| Crystal | Symmetry | System | observed | Method | Remark | Result |
|---|---|---|---|---|---|---|
| Zn4STe3 | P3m1 | - | - | Stillinger-Weber (force field) | - | lowest optical phonon at the zone centre (negative if imaginary) 45.07 cm⁻¹ |
| TaNbSi2C4 | P3m1 | biaxially strained by -3% in the (10-10) plane | - | HSE | doubtful | density of states within about 0.2 eV of the Fermi level 0.268 states/eV per atom |
| ZrVS3Te | P3m1 | - | - | r2SCAN+rVV10 | - | net moment 0.2 μB per atom |
| MgLaZn2Ga | I-4m2 | - | - | LDA | - | density of states within about 0.2 eV of the Fermi level 0.536 states/eV per atom |
| TaNb2 | Cmcm | - | - | PET-MAD-S 1.6 (machine-learned potential) | - | energy of formation 0.0 eV per atom |
| NiAl2 | Cmcm | - | - | GGA-PBEsol | - | electron-phonon coupling constant λ 0.457; electrons' mean free path at 300 K 6.574 nm |
| PrNiO3 | R-3c | - | - | r²SCAN | doubtful | energy of formation -2.5 eV per atom |
| YTi2N3 | I4/mmm | - | - | GGA-PBEsol | - | lowest optical phonon at the zone centre (negative if imaginary) 193.0 cm⁻¹ |
| Al4PAs2Sb | I-42m | +3% [100] uniaxial strain, lateral dimensions fixed | - | GFN1-xTB (tight binding) | - | energy relative to the unstrained cell 5.789 meV/atom; uniaxial stress, positive in tension 2.721 GPa |
| CuGaI4 | I-4 | in the CuAlI4 lattice | - | WC | - | theoretical band gap 1.7 eV |
| LaCuAl2Ga | I4mm | (001) biaxial strain, ε∥ = +3%, ε⊥ = 0 | - | HSE | without LO-TO splitting | top optical phonon 261 cm⁻¹ |
| Ni6AlSi | P4/mmm | - | - | r²SCAN | - | volume 11 Å³ per atom |
| Cs2SrCdCl6 | Fm-3m | - | - | MACE-MPA-0 (machine-learned potential) | - | volume 34 Å³ per atom |
| HfGeO4 | I41/amd | - | HfGeO4 (I41/a): volume = 10.34 Å³/atom (diffraction) | PET-OMAD-S (machine-learned potential) | - | volume 12 Å³ per atom |
| NdCuSi | P63/mmc | - | volume = 20.01 Å³/atom (diffraction) | HSE | - | volume 20 Å³ per atom |
| Na2BaSiSe4 | I-42m | - | - | SCAN | - | volume 28 Å³ per atom |
| Li2LaYSe4 | P2/m | - | - | GGA-PBEsol | - | static permittivity 20 |
| CrNi2Ag | P4/mmm | at 5 GPa | - | HSE | - | lowest optical phonon at the zone centre (negative if imaginary) 105.6 cm⁻¹ |
| La4Ag3Zn | P4/mmm | pressurized to 4 GPa | - | r²SCAN | - | lattice constant a 3.732 Å; lattice constant c 14.75 Å; density 7.635 g/cm³; mean distance to the nearest neighbour 3.206 Å; shortest distance from La to its first shell of neighbours 3.164 Å; longest distance from La to its first shell of neighbours 3.760 Å |
| TiNbCN | Pmma | - | TiNbCN (alloy, Fm-3m): Young's modulus = 460 GPa (sound velocity), Poisson's ratio = 0.22 (sound velocity) | GGA-PBEsol | - | density of states within about 0.2 eV of the Fermi level 0.340 states/eV per atom; shear modulus (Hill average) 151.3 GPa; Young's modulus (Hill average) 389.3 GPa; Poisson's ratio (Hill average) 0.286; longitudinal speed of sound in a polycrystal 8.631 km/s; transverse speed of sound in a polycrystal 4.723 km/s |
| CoZnSi | P21/m | in the CoAlSi lattice | - | r²SCAN | without LO-TO splitting | top optical phonon 448 cm⁻¹ |
| GaBP2 | R3m | biaxially strained by +1% in the (0001) plane | - | GGA-PBEsol | - | volume 16 Å³ per atom |
| scheelite-type BaWO4 | I41/a | - | - | LDA | - | theoretical smallest direct gap 4.622 eV |
| RuPt2 | Cmcm | - | - | LDA+SOC | - | density of states within about 0.4 eV of the Fermi level 1.416 states/eV per atom |
| VAu2 | I4/mmm | - | - | PET-OMat-S (machine-learned potential) | not the ground state | bulk modulus 127 GPa |
| HgGa4P4S | R3m | - | - | PET-OMAD-S (machine-learned potential) | - | shear modulus (Hill average) 39.46 GPa; Young's modulus (Hill average) 100.7 GPa; elastic constant C11 130.8 GPa; elastic constant C12 45.59 GPa; elastic constant C13 41.47 GPa; elastic constant C33 157.0 GPa |
| PbSiGe2 | C2/m | - | - | SCAN | - | density of states within about 0.2 eV of the Fermi level 0.070 states/eV per atom |
| FeCu4S4 | I-42m | +2% uniaxial deformation along [001] | - | r²SCAN | - | volume 17 Å³ per atom |
| KHClI | Pm | at 2 GPa | - | r²SCAN | - | lowest optical phonon at the zone centre (negative if imaginary) 49.89 cm⁻¹; mean electronic relative permittivity 3.065; long-wavelength refractive index (mean over directions) 1.751 |
| Al5PAs4 | Imm2 | - | - | GGA-PBEsol | without LO-TO splitting | top optical phonon 420 cm⁻¹ |
| Sr3TiAl2O9 | P-3m1 | +1% biaxial strain in the (0001) plane | - | r²SCAN | - | strain normal to the (0001) plane -0.612 % |
| Mn2Fe4Al3In3 | I4/mmm | - | - | TM | - | density of states within about 0.4 eV of the Fermi level 0.774 states/eV per atom; spin polarisation near the Fermi level -46.86 %; largest spin moment on one atom 2.562 μB |